K3Sb in P63/mmc by DFT-LDA → volume 39.5 Å³ per atom [expt.: volume = 42.02 Å³/atom (diffraction)]
Ga2TeS2 in #1 by DFT (PBE) → volume 27.0 Å³ per atom
InGaSeTe in #8 by PET-MAD-S 1.6+D3(BJ) (machine-learned potential) → volume 30.5 Å³ per atom
tistarite (titanium(III) oxide) by DFT (PBEsol) → volume 10.2 Å³ per atom [expt.: volume = 10.53 Å³/atom (diffraction)]